First-principles data

Task: estimate the MACE-MPA-0 (machine-learned potential) result for Hf3GeO8 in P-4m2.
Answer: mean atomic volume 11.1 Å³/atom

Task: estimate the GGA-PBE result for W7Ta in C2/m.
Answer: mean atomic volume 16.3 Å³/atom

In the lab, Al (Fm-3m) at ambient pressure shows a volume of 16.60 Å³/atom (diffraction).
Task: estimate the GGA-PBE result for Al in Fm-3m (at 3 GPa).
Answer: mean atomic volume 15.9 Å³/atom

Experiment gives unstrained ZnV2O4 (Fd-3m) a volume of 10.62 Å³/atom (diffraction).
Task: estimate the GGA-PBE result for ZnV2O4 in I4_1/amd (uniaxial strain ∥ [110]: +2.4%).
Answer: mean atomic volume 10.7 Å³/atom

Q: What does GGA-PBE give for WTi2VSi4 in Pmm2 (biaxially strained by -2.25% in the (001) plane)?
A: The mean atomic volume is 14.2 Å³/atom.

Task: estimate the GGA-PBE result for LaCoIn4 in Cmcm.
Answer: mean atomic volume 23.4 Å³/atom

Q: What does SevenNet-0+D3(BJ) (machine-learned potential) give for SbTaBr8 in P2/m?
A: The mean atomic volume is 31.4 Å³/atom.

Measurements on unstrained K2SiF6 (Fm-3m) find a volume of 14.95 Å³/atom (298 K, diffraction).
Q: What does PET-OMat-S (machine-learned potential) give for cubic K2SiF6 in Fm-3m (-1.6% uniaxial strain along [001])?
A: The mean atomic volume is 15.6 Å³/atom.

Q: What does SevenNet-l3i5 (machine-learned potential) give for LiMoN2 in R3m (biaxially strained by +2% in the (10-10) plane)?
A: The mean atomic volume is 10.2 Å³/atom.

When Ni3B (Pnma) at ambient pressure is measured, the volume is 9.48 Å³/atom (293 K, diffraction).
Q: What does GGA-PBEsol give for Ni3B in Pnma (P = 3 GPa)?
A: The mean atomic volume is 9.0 Å³/atom.

As measured, ZrSi (Cmcm) has a volume of 17.49 Å³/atom (diffraction).
Task: estimate the r2SCAN meta-GGA result for ZrSi in Fm-3m.
Answer: mean atomic volume 19.7 Å³/atom

Task: estimate the PET-OMat-S (machine-learned potential) result for Sc3AlN4 in R-3m (-1% uniaxial strain along [11-20]).
Answer: mean atomic volume 10.7 Å³/atom

As measured, unstrained Sb (R-3m) has a volume of 30.21 Å³/atom (299 K, diffraction).
Task: estimate the GGA-PBE result for A7 Sb (uniaxial strain ∥ [11-20]: +1.5%).
Answer: mean atomic volume 31.9 Å³/atom

In the lab, PbTiO3 (P4mm) shows a volume of 12.62 Å³/atom (298 K, diffraction).
Q: What does PET-MAD-S 1.6 (machine-learned potential) give for tetragonal PbTiO3 in P4mm?
A: The mean atomic volume is 13.1 Å³/atom.

Q: What does GGA-PBEsol give for SrAl2Si2 in P-3m1?
A: The mean atomic volume is 22.2 Å³/atom.

In the lab, SnTe (Fm-3m) shows a volume of 31.45 Å³/atom (diffraction).
Task: estimate the AM05 result for rock-salt SnTe in Fm-3m.
Answer: mean atomic volume 31.2 Å³/atom